Computed values

AlHgZr2 in Amm2, No. 38
functional: PBEsol
V/N: 20.3 Å³ per atom

FeCsSb in P4/nmm, No. 129, P = 2 GPa
functional: mBEEF
mean density of states in a window of roughly ±0.2 eV centred on EF: 0.510 states/eV per atom
highest spin moment of any atom: 2.897 Bohr magnetons

C18H10Cl2O2S2 in P-1, No. 2, P = 2 GPa
functional: TASK
calculated minimum vertical band gap: 1.526 eV
expt.: C18H10Cl2O2S2 (P-1) at ambient pressure: optical gap = 2.08 eV (295 K, optical spectroscopy)

HgPb3Te4 in C2/c, No. 15, P1 configuration, 42% heteroatomic pairs
functional: PET-OMat-S (machine-learned potential)
V/N: 35.3 Å³ per atom